{"compound": "zinc-blende MgS", "method": "r2SCAN+D3(BJ)", "calculated smallest direct gap [eV]": 4.237}
{"compound": "rutile SnO2", "space_group": "P42/mnm", "method": "GW (G0W0@PBE)", "calculated smallest direct gap [eV]": 2.182, "measured": "band gap = 3.6 eV (bulk)"}
{"compound": "CuAu-ordered InGaP2", "space_group": "P-4m2", "system": "+1.5% biaxial strain in the (001) plane", "method": "HSE06@PBE", "calculated smallest direct gap [eV]": 1.686, "measured": "unstrained InGaP2 (alloy, F-43m): band gap = 1.9 eV (295 K)"}
{"compound": "BN", "space_group": "F-43m", "system": "+1% biaxial strain in the (001) plane, other dimensions held", "method": "PBE+D3(BJ)", "calculated smallest direct gap [eV]": 8.645, "measured": "BN (hexagonal layered, P63/mmc): smallest direct gap = 6.36 eV (film, 300 K, photocurrent excitation spectroscopy)"}
{"compound": "Li3Sb", "space_group": "Fm-3m", "system": "-2.25% uniaxial strain along [111], other dimensions held", "method": "HSE06@PBE", "calculated smallest direct gap [eV]": 3.030, "measured": "Li3Sb (Fm-3m): smallest direct gap = 3.1 eV (film, optical)"}
{"compound": "zinc-blende ZnSe", "method": "HSE06@PBE", "calculated smallest direct gap [eV]": 2.293, "measured": "band gap = 2.8 eV (cubic)"}
{"compound": "γ-Mg2SiO4", "system": "uniaxially strained by +2.4% along [001], zero transverse strain", "method": "HSE06@PBE", "calculated smallest direct gap [eV]": 6.647, "measured": "unstrained Mg2SiO4 (forsterite, Pnma): band gap = 7.8 eV"}
{"compound": "ZB InP", "system": "under biaxial strain of +2% in the (110) plane, other dimensions fixed", "method": "GLLB-SC", "calculated smallest direct gap [eV]": 1.051, "measured": "unstrained InP (cubic (-43m), F-43m): band gap = 1.35 eV"}
{"compound": "B3N2P", "space_group": "Imm2", "method": "r2SCAN+rVV10", "calculated smallest direct gap [eV]": 1.000}
{"compound": "AlBN2", "space_group": "R3m", "system": "-2% equibiaxial strain in (11-20)", "method": "LDA", "calculated smallest direct gap [eV]": 3.824}
{"compound": "wurtzite GaN", "space_group": "P63mc", "method": "PBE0@PBE", "calculated smallest direct gap [eV]": 3.863, "measured": "band gap = 3.42 eV (direct)"}
{"compound": "α-B", "system": "under biaxial strain of -3% in the (0001) plane, other dimensions fixed", "method": "r2SCAN0", "calculated smallest direct gap [eV]": 2.505, "measured": "B (amorphous): smallest direct gap = 1.38 eV (film, from spectral dependence of imaginary permittivity, optical constants)"}
{"compound": "rock-salt NaCl", "space_group": "Fm-3m", "method": "GW (G0W0@LDA)", "calculated smallest direct gap [eV]": 8.079, "measured": "band gap = 8.5 eV"}
{"compound": "wurtzite Si0.5Ge0.5", "space_group": "P63mc", "system": "-0.8% equibiaxial strain in (0001)", "method": "PBE", "calculated smallest direct gap [eV]": 0.688}
{"compound": "zinc-blende BP", "space_group": "F-43m", "method": "PBE+D3", "calculated smallest direct gap [eV]": 3.444, "measured": "BP (F-43m): smallest direct gap = 4.25 eV (film, photo- and electroreflectance)"}
{"compound": "YGaN2", "space_group": "P3m1", "system": "-3% biaxial strain in the (0001) plane, other dimensions held", "method": "PBEsol", "calculated smallest direct gap [eV]": 1.670}
{"compound": "Zn2MgO3", "space_group": "I4/mmm", "method": "PBEsol+D3(BJ)", "calculated smallest direct gap [eV]": 2.693, "measured": "Zn2MgO3 (alloy, P63mc): band gap = 3.99 eV (film, optical transmission)"}
{"compound": "HgNa2I4", "space_group": "P-42m", "system": "using the Ag2HgI4 cell parameters", "method": "r2SCANh", "calculated smallest direct gap [eV]": 2.758}
{"compound": "Mg2Si", "space_group": "Fm-3m", "system": "-1.2% uniaxial strain along [111]", "method": "PBE", "remark": "doubtful: the gap is so narrow that the bands may be crossed or inverted", "calculated smallest direct gap [eV]": 1.923, "measured": "unstrained Mg2Si (antifluorite, Fm-3m): smallest direct gap = 2.27 eV (E0 transition at k = 0, tentative assignment, electroreflectance)"}
{"compound": "rock-salt NaI", "method": "GW (G0W0@PBE)", "calculated smallest direct gap [eV]": 5.552, "measured": "band gap = 5.96 eV (from Wannier series limit, n=1 and 2 lines, optical exciton series)"}
{"compound": "NaCl-type CaSe", "system": "uniaxially strained by +3% along [001], zero transverse strain", "method": "mBJ", "calculated smallest direct gap [eV]": 3.631, "measured": "unstrained CaSe (Fm-3m): smallest direct gap = 4.9 eV (at an unstated temperature)"}
{"compound": "AlIn2PAs2", "space_group": "I-4m2", "method": "HSE06", "calculated smallest direct gap [eV]": 1.463}
{"compound": "Al2ScN3", "space_group": "I-4m2", "system": "uniaxially strained by -1.5% along [110], zero transverse strain", "method": "optB88-vdW", "calculated smallest direct gap [eV]": 2.538}
{"compound": "wurtzite AlN", "space_group": "P63mc", "system": "-1% biaxial strain in the (0001) plane", "method": "LDA", "calculated smallest direct gap [eV]": 4.803, "measured": "unstrained AlN (P63mc): band gap = 6.0 eV (direct)"}
{"compound": "HgCu2I4", "space_group": "P-42m", "method": "r2SCANh", "calculated smallest direct gap [eV]": 1.308, "measured": "HgCu2I4 (I-42m): band gap = 1.96 eV (film, optical measurement)"}
{"compound": "Ag2S", "space_group": "Pn-3m", "method": "PW91", "calculated smallest direct gap [eV]": 1.534, "measured": "Ag2S (P21/c): band gap = 1.14 eV"}
{"compound": "ordered In0.5Sc0.5N", "space_group": "P-4m2", "system": "using the InGaN2 cell parameters", "method": "PBEsol", "calculated smallest direct gap [eV]": 2.321}
{"compound": "B20 FeSi", "method": "GW (G0W0@PBE)", "remark": "doubtful", "calculated smallest direct gap [eV]": 0.190, "measured": "smallest direct gap = 0.08 eV (single crystal, 4.2 K, infrared reflectivity and THz spectroscopy)"}
{"compound": "diamond (C)", "system": "-0.8% equibiaxial strain in (001)", "method": "PBE0@PBE", "calculated smallest direct gap [eV]": 7.582, "measured": "unstrained C (diamond, Fd-3m): smallest direct gap = 7.02 eV (single crystal, 295 K, reflectance)"}
{"compound": "zinc-blende AlP", "system": "under biaxial strain of +1% in the (001) plane, other dimensions fixed", "method": "GW (G0W0@PBE)", "calculated smallest direct gap [eV]": 3.955, "measured": "unstrained AlP (zincblende, F-43m): smallest direct gap = 3.58 eV (300 K)"}
{"compound": "half-Heusler CoTiSb", "system": "P = 2 GPa", "method": "r2SCAN", "calculated smallest direct gap [eV]": 1.943}
{"compound": "Al3PAs2", "space_group": "I-4m2", "method": "PBEsol", "calculated smallest direct gap [eV]": 1.707}